AgAl4 in R-3m, ε_[11-20] = +2%, uniaxial by HSE06 -> cell volume per atom 16.7 Å3/atom
CdZnSeTe in Cc by PET-OMAD-S (machine-learned potential) -> cell volume per atom 27.9 Å3/atom
NbVPt3Zn in I4/mmm by HSE06 -> cell volume per atom 14.7 Å3/atom
Mg2Cu3Bi in R-3m by PBEsol -> cell volume per atom 17.7 Å3/atom
ZrNb3C4 in Pm-3m by HSE06 -> cell volume per atom 11.4 Å3/atom
ScPO4 in P2_1/c by PBEsol -> cell volume per atom 9.2 Å3/atom [observed: ScPO4 (I41/amd): volume 10.50 Å³/atom (diffraction)]
In7P6Sb in R3m by PBE0+SOC -> cell volume per atom 26.8 Å3/atom
TiRu5 in Cmmm by MACE-MPA-0 (machine-learned potential) -> cell volume per atom 14.3 Å3/atom
MoIr4Al5 in P4/mmm by MACE-MPA-0 (machine-learned potential) -> cell volume per atom 13.8 Å3/atom
MgZrAuAg in F-43m by PET-OMat-S (machine-learned potential) -> cell volume per atom 19.1 Å3/atom
La2GaTe in Cmcm by HSE06 -> cell volume per atom 31.3 Å3/atom
Lu2ScZrP4 in P2/m by PBEsol -> cell volume per atom 19.0 Å3/atom